Pt5NiAs in Pmmm by HSE06 hybrid DFT (remark: doubtful: the run may have ended in a false, metastable or unconverged electronic or spin state) => density of states within about 0.4 eV of the Fermi level 0.370 states/eV per atom, largest spin moment on one atom 1.572 μB
TlZnCl<sub>3</sub> in C2/m, monoclinic, neutral Zn vacancy, 30 atoms per supercell by DFT-LDA => net spin moment of the cell 1.998 μB, largest spin moment on one atom 0.342 μB
Ga<sub>6</sub>PAs<sub>4</sub>Sb in Pm, monoclinic, neutral Sb-on-As antisite defect (site 4 of 4), 24-atom supercell, referenced to the pure elements by SCAN (remark: doubtful: it includes the strain energy of another functional's geometry) => defect formation energy 0.8 eV
cubic Laves phase TiCo<sub>2</sub> by DFT (PBEsol) => energy of formation -0.3 eV/atom
BaPt<sub>2</sub>Au<sub>3</sub> in P6/mmm, hexagonal by DFT (PBEsol) => bulk modulus 130 GPa
NaCd<sub>7</sub>O<sub>8</sub> in P4/mmm, tetragonal, well-separated dopants by r2SCAN meta-GGA => shortest distance between the two Na atoms 4.685 Å
AuCu2Zn in I4/mmm, Ga substituting for Au, 1 in 8 by DFT (PBEsol) => density of states within about 0.4 eV of the Fermi level 0.296 states/eV per atom
Ti<sub>3</sub>Nb<sub>2</sub>CN<sub>4</sub> in I4mm, tetragonal by r2SCAN meta-GGA => lattice constant a 3.064 Å, lattice constant c 21.62 Å
ordered Sr<sub>0.25</sub>Ca<sub>0.75</sub>Cu(11-20) surface in P3m1, trigonal, t<sub>film</sub> = 8.3 Å by HSE06 hybrid DFT => work function 2.9 eV
Ba2IrAgC in P4/mmm by r2SCAN meta-GGA => lattice constant a 5.874 Å, lattice constant c 3.867 Å
NiSb2 in Pa-3, (001) surface, 9.3 Å film by HSE12s (remark: doubtful: it includes the strain energy of another functional's geometry) => surface energy 0.5 J/m2
GaSe in P-6m2, hexagonal by HISS => calculated widest gap near the Fermi level 2.225 eV, calculated gap between filled and empty levels 2.225 eV; vs lab value: band gap = 2.1 eV (layered bulk, photoluminescence)